Al4Ga2PdY [#123]; hybrid DFT (HSE06) (remark: doubtful: it includes the strain energy of another functional's geometry); formation energy -0.63 eV per atom
PbGe4 [#160]; AM05 (remark: doubtful: it includes the strain energy of another functional's geometry); formation energy 0.16 eV per atom
strontium titanium oxide [#11], -1.5% uniaxial strain parallel to [001]; hybrid DFT (HSE06); computed band gap 5.82 eV [expt.: unstrained SrTiO3 (perovskite): band gap 3.2 eV (approximate value)]
OsThH6 [#166], under an applied pressure of 4 GPa; SevenNet-l3i5 (machine-learned potential) (remark: without LO-TO splitting); highest zone-center phonon frequency 2227 cm⁻¹
InPt4Cd3 [#139]; hybrid DFT (HSE06); density of states within about 0.2 eV of the Fermi level 0.199 states/eV per atom
CsHSe [#11]; DFT (r2SCAN); static dielectric constant 5.9
FeIr5 [Cmmm]; r²SCAN+SOC; computed band gap 0.00 eV
Zr2HfN4 [#8]; DFT (PBEsol) (remark: doubtful); hole mass (harmonic mean over directions) 0.664 m_e
SnCSi [#44]; AM05 (remark: doubtful: it includes the strain energy of another functional's geometry); formation energy 0.60 eV per atom
yuanjiangite (SnAu), +1% uniaxial strain parallel to [11-20]; SOGGA (remark: doubtful: the k-mesh, or the interpolation on it, may be too coarse; without LO-TO splitting); highest zone-center phonon frequency 169 cm⁻¹
Cu8SeO3 [#216]; r²SCAN0; computed band gap 3.09 eV
LiAuSrSi2 [#119]; PET-OMAD-S (machine-learned potential); formation energy -0.55 eV per atom
Ga3Ba2Si [#191], (11-20) plane strained biaxially by -3%; DFT (PBEsol); volume 25.5 Å³ per atom
HfNa2TeO6 [#148]; TASK; mean electron effective mass 0.50 electron masses
ordered ThNI0.75Br0.25 [#107]; DFT (PBEsol); bulk modulus 28 GPa
Au4BC [#123]; hybrid DFT (HSE06); computed band gap 0.00 eV
SnRb2TeO6 [#146], lattice fixed to that of K2SnTeO6; hybrid DFT (HSE06); computed smallest direct gap 4.682 eV
strontium tellurate [#13]; DFT (r2SCAN); formation energy -1.96 eV per atom
ordered Ga0.8Al0.2Sb [#44], +2.25% shear, axes [001] and [010]; MACE-MPA-0 (machine-learned potential); energy relative to the unstrained cell 1.677 meV/atom; shear stress 0.800 GPa
strontium pernitride [#139]; PET-OMAD-S (machine-learned potential); bulk modulus 78 GPa [expt.: bulk modulus 78 GPa (298 K, synchrotron powder XRD in a diamond-anvil cell)]
In4LaCa [#44]; r²SCAN+D3(BJ)-ATM; computed band gap 0.00 eV
Mg2Zn3Se3Te2 [R3m]; DFT (PBEsol); volume 26.2 Å³ per atom
chalcopyrite copper gallium selenide, under an applied pressure of 2 GPa; hybrid DFT (HSE06); computed smallest direct gap 1.483 eV [expt.: CuGaSe2 (chalcopyrite, I-42d) at ambient pressure: band gap 1.67 eV (direct)]
B2NP [#31]; EV93; hole mass (harmonic mean over directions) 0.366 m_e